Calculated properties

Formula & Symmetry & System & Functional & Result & experiment \\
\hline
TiGe$_3$Si$_2$N$_8$ & Pm & - & PBEsol & lattice parameter along the a axis 7.912 Å; b 3.038 Å; lattice parameter c 7.924 Å & - \\
Mg2GeSiN4 & Pc & Bi substituting for Ge, 1 in 4 & PBEsol & lattice parameter along the a axis 5.156 Å; b 5.497 Å; lattice parameter c 8.366 Å; ⟨d$_{NN}$⟩ (dopant site, 4-fold coordination) 2.197 Å; relative change in mean atomic volume 4.013 % & - \\
SnC & Pnnm & - & PBEsol & lattice parameter along the a axis 5.857 Å; b 6.244 Å; lattice parameter c 3.528 Å; crystallographic density D$_x$ 6.729 g/cc; ⟨d$_{NN}$⟩ 1.862 Å; shortest nearest-neighbor distance 1.507 Å & - \\
LuZrSb & I4/mmm & - & PBE & lattice parameter along the a axis 4.248 Å; lattice parameter c 16.24 Å; crystallographic density D$_x$ 8.791 g/cc; ⟨d$_{NN}$⟩ 3.046 Å; shortest nearest-neighbor distance 3.004 Å & a = 4.178 Å (powder X-ray diffraction) \\
SnZrS4 & P3m1 & As substituting for S (site 7 of 8), 12.5% As & PBE+D3(BJ) & lattice parameter along the a axis 3.617 Å; lattice parameter c 23.71 Å; ⟨d$_{NN}$⟩ (dopant site, 3-fold coordination) 2.823 Å; relative change in mean atomic volume 0.091 % & - \\
In$_2$BiF & P4/nmm & - & PBE+D3(BJ) & lattice parameter along the a axis 4.065 Å; lattice parameter c 12.27 Å & - \\
In4Sb3As & P-43m & - & PBE & lattice parameter along the a axis 6.528 Å & - \\
gaspéite (NiCO$_3$) & - & copper-for-nickel substitution, substituted fraction x = 1/8 & PBEsol & lattice parameter along the a axis 4.579 Å; lattice parameter c 14.52 Å; ⟨d$_{NN}$⟩ (dopant site, 6-fold coordination) 2.091 Å; relative change in mean atomic volume 0.489 % & - \\
KLiHfN$_2$ & Pmm2 & - & PBE & lattice parameter along the a axis 3.761 Å; b 3.761 Å; lattice parameter c 6.194 Å & - \\
Ti & Fm$\bar{3}$m & - & PBEsol & lattice parameter along the a axis 4.049 Å; crystallographic density D$_x$ 4.790 g/cc; ⟨d$_{NN}$⟩ 2.863 Å; shortest nearest-neighbor distance 2.863 Å & Ti (fcc, Fm-3m): a = 4.116 Å (film, nanostructure, nanocrystalline, ECR plasma sputtered on NaCl, X-ray and electron diffraction); Ti (α, hcp, P63/mmc): density 4.51 g/cm³ (293 K) \\
Sn$_4$S$_5$Se$_3$ & Pm & bismuth-for-selenium substitution (site 3 of 3), substituted fraction x = 1/6 & PBE+D3(BJ) & lattice parameter along the a axis 6.460 Å; b 3.730 Å; lattice parameter c 11.89 Å; ⟨d$_{NN}$⟩ (dopant site, 3-fold coordination) 3.103 Å; relative change in mean atomic volume 0.354 % & - \\
HfZr$_2$TiN$_4$ & P2/m & tungsten-for-zirconium substitution (site 2 of 2), biaxially strained by +1.2% in (001) (hexagonal {0001}), doped with 25% tungsten & PBEsol & lattice parameter along the a axis 5.372 Å; b 3.195 Å; lattice parameter c 5.515 Å; ⟨d$_{NN}$⟩ (dopant site, 6-fold coordination) 2.259 Å; relative change in mean atomic volume -1.192 % & - \\